DFT results

Sn2Ge5 (P1, triclinic), neutral v_Sn (site 2 of 4), 28-atom supercell, Sn-rich conditions by DFT-PBEsol -> defect formation enthalpy ΔH_f 2.10 eV
Ti3C2As (P63/mmc, hexagonal), B_C, 1/16 substitution by DFT (LDA) -> density of electronic states g(E) within roughly 0.4 eV on either side of the Fermi level 0.438 states/eV per atom
Na2TcI6 (R-3), Br substituting for I, 1 in 24 by r²SCAN+rVV10 -> substitution energy E_sub -0.42 eV
NiAgS4 (P2/c, monoclinic), neutral Ni_Ag, 24-site supercell by hybrid DFT (HSE06) -> density of electronic states g(E) within roughly 0.4 eV on either side of the Fermi level 0.306 states/eV per atom
LaYAgCu (F-43m) by hybrid DFT (HSE06) (remark: doubtful: it includes the strain energy of another functional's geometry) -> heat of formation -0.22 eV/atom
Sc2Te3 (0001) (R-3c, rhombohedral), 6.6 Å thick by hybrid DFT (HSE06) -> surface formation energy 0.68 J m-2
cubic perovskite CsSrF3, Sc_Sr, 1/8 substitution by hybrid DFT (HSE06) -> calculated largest eigenvalue gap in the neighborhood of the Fermi level 7.966 eV, M_tot per cell 1 μ_B, highest spin moment of any atom 0.475 μ_B
ZrTa2N (P4/nmm) by DFT-PBEsol -> density of electronic states g(E) within roughly 0.4 eV on either side of the Fermi level 0.632 states/eV per atom
InGaSe2 (Pmm2, orthorhombic), free-standing 2D crystal, 1L by rVV10 -> electron affinity χ 4.61 eV
Cs2KInCl6 (Fm-3m), Pb substituting for In, 1 in 4 by DFT (LDA) (remark: doubtful) -> M_tot per cell 0.000 μ_B, highest spin moment of any atom 0.000 μ_B
TaNbGe (Pnma), (001) surface, 8.4 Å film by BEEF-vdW (remark: doubtful: it includes the strain energy of another functional's geometry) -> surface formation energy 2.26 J m-2
zinc-blende MgS by WC -> bulk modulus K 58 GPa [experiment: MgS (Fm-3m): bulk modulus = 78.9 GPa (powder, high-pressure equation of state)]
Mo3Ni (Pm-3n, cubic), Co_Ni, 1/8 substitution by r²SCAN+rVV10 -> substitution energy E_sub 0.41 eV
Ti2Pd3Ag (P4mm, tetragonal), Zn_Ag, 1/4 substitution by DFT-PBEsol -> density of electronic states g(E) within roughly 0.4 eV on either side of the Fermi level 0.562 states/eV per atom
TiCu2Al4 (R3m), (11-20) surface, 5.6 Å film by SG4 -> density of electronic states g(E) within roughly 0.2 eV on either side of the Fermi level 0.536 states/eV per atom
MgZnAl4O8 (R3m, rhombohedral), F_O (next to 2 Al, 1 Mg and 1 Zn), 1/16 substitution by MS0 (remark: doubtful: it includes the strain energy of another functional's geometry) -> substitution energy E_sub 2.86 eV